[PET-OMat-S (machine-learned potential)] Cu7Ge (Fm-3m) (remark: without LO-TO splitting): highest zone-center phonon frequency = 235 cm-1
[PET-OMat-S (machine-learned potential)] LaMnSbO6 (P312), -1% biaxial strain in the (0001) plane: volume = 13.5 Å³/atom
[SevenNet-l3i5 (machine-learned potential)] Ni4N3 (I4/mmm): formation energy = 0.39 eV/atom
[DFT (PBEsol)] Ba2Pt3HgSn4 (P-4m2): formation energy = -0.73 eV/atom
[r2SCAN meta-GGA] Mn4CoAl5 (P4/mmm): reflectance at 589 nm = 49.14 %, refractive index at 589 nm = 2.634, extinction coefficient at 589 nm = 2.740, refractive index at 193 nm = 2.025, extinction coefficient at 193 nm = 2.333
[HSE06 hybrid DFT] BaAgPO4 (I-4): computed smallest direct gap = 4.613 eV, median energy of the optical transitions = 12.90 eV
[PET-OMat-S (machine-learned potential)] Ba2IrAl (R3m): volume = 36.7 Å³/atom
[HSE06+D3] C9H11ClN2O (P-1), at 2 GPa: lattice constant a = 6.683 Å, lattice constant b = 8.644 Å, lattice constant c = 8.530 Å, density = 1.545 g/cm³, mean distance to the nearest neighbour = 1.125 Å, shortest distance from O to its first shell of neighbours = 0.978 Å; vs measured: C9H11ClN2O (P-1): a = 7.275, b = 8.882, c = 9.323 Å (single crystal, 293 K, single-crystal X-ray diffraction, on the paper's own axes)